According to HSEsol, rock-salt AgBr (space group Fm-3m) has a calculated smallest direct gap of 3.75 eV. In experiments on AgBr (phase not stated), the smallest direct gap is 4.44 eV (4.2 K, exciton peak plus binding energy, optical absorption).

According to revPBE, LaOs2 (space group P63/mmc) has an average volume per atom of 19.6 Å³ per atom. Experimentally, LaOs2 (Fd-3m) has a volume of 19.29 Å³/atom (diffraction).

According to BEEF-vdW, marcasite-type iron diselenide has a net magnetic moment μ of 0.00 μ_B/atom.

At the DFT (PBEsol) level, ferric oxychloride (space group Pmmn) shows a calculated energy band gap of 0.13 eV. As measured, it has a band gap of 1.9 eV.